DFT results

- BaGeAs$_{2}$O$_{8}$ (C2/m, no. 12): HSE06 cell volume per atom 14.2 Å^3/atom
- LiCd$_{2}$InSe$_{2}$S$_{2}$ (Fmm2, no. 42): PET-OMat-S+D3(BJ) (machine-learned potential) cell volume per atom 25.3 Å^3/atom
- Ca$_{3}$Ta$_{2}$O$_{8}$ (R-3m, no. 166): HSE06 cell volume per atom 14.6 Å^3/atom
- KBiTi$_{2}$O$_{6}$ (Pmm2, no. 25): HSE06 cell volume per atom 13.5 Å^3/atom
- Al4N3P (Pm): PET-OMAD-S (machine-learned potential) cell volume per atom 12.5 Å^3/atom
- Ta$_{2}$NbN$_{3}$ (Amm2, no. 38): HISS cell volume per atom 10.6 Å^3/atom
- Al$_{5}$C$_{3}$N (P6$_{3}$mc, no. 186), +1% [11-20] uniaxial strain: LDA cell volume per atom 11.2 Å^3/atom; vs measured: unstrained Al5C3N (P63mc): volume 11.22 Å³/atom (diffraction)
- Cs2NaZnF6 (Fm-3m), at 4 GPa: AM05 cell volume per atom 15.5 Å^3/atom
- Bi$_{4}$Sb$_{2}$Se$_{3}$ (P-3m1, no. 164): r²SCAN+D4 cell volume per atom 30.3 Å^3/atom
- SrZn$_{4}$ (I4/mmm, no. 139): PBEsol cell volume per atom 18.9 Å^3/atom
- Sr$_{2}$IrRuFe$_{2}$Sn$_{4}$ (C222, no. 21): HSE06 (remark: doubtful) cell volume per atom 22.7 Å^3/atom
- Cu$_{2}$ZnSiS$_{2}$Se$_{2}$ (Fmm2, no. 42): LDA cell volume per atom 18.7 Å^3/atom
- elemental silver (Ag) (R-3m, no. 166): HSE06 cell volume per atom 17.7 Å^3/atom; vs measured: Ag (Fm-3m): volume 17.05 Å³/atom (293 K, diffraction)
- LiPtIn2 (Fm-3m): r²SCAN+SOC cell volume per atom 17.4 Å^3/atom
- VRhSn (F-43m, no. 216): PET-OMAD-S (machine-learned potential) cell volume per atom 17.8 Å^3/atom
- In$_{2}$Al$_{2}$N$_{3}$As (Cmm2, no. 35): MS1 cell volume per atom 15.5 Å^3/atom
- Fe2PtPd (P4/mmm), +2.4% biaxial strain in the (001) plane: HSE06 cell volume per atom 14.5 Å^3/atom
- Rb$_{2}$KTlI$_{4}$ (P2/m, no. 10), -1.2% [100] uniaxial strain: PBEsol cell volume per atom 45.0 Å^3/atom
- cubic rhenium(VI) oxide: r2SCAN cell volume per atom 13.1 Å^3/atom; vs measured: volume 13.02 Å³/atom (diffraction)
- Sr$_{2}$Cr$_{3}$As$_{2}$O$_{2}$ (I-4m2, no. 119), 8 GPa: MACE-MPA-0 (machine-learned potential) cell volume per atom 15.9 Å^3/atom
- HgMn$_{3}$S$_{2}$Te$_{2}$ (Cm, no. 8): PET-OMat-S (machine-learned potential) (remark: doubtful) cell volume per atom 27.8 Å^3/atom
- Mg$_{3}$CaO$_{4}$ (Pmmm, no. 47): PBEsol cell volume per atom 10.5 Å^3/atom
- Mo2Cr3Fe (R-3m), +3% uniaxial strain along [11-20]: HSE06 cell volume per atom 12.5 Å^3/atom
- Mn$_{3}$MoS$_{8}$ (R-3m, no. 166): rVV10 (remark: doubtful) cell volume per atom 18.6 Å^3/atom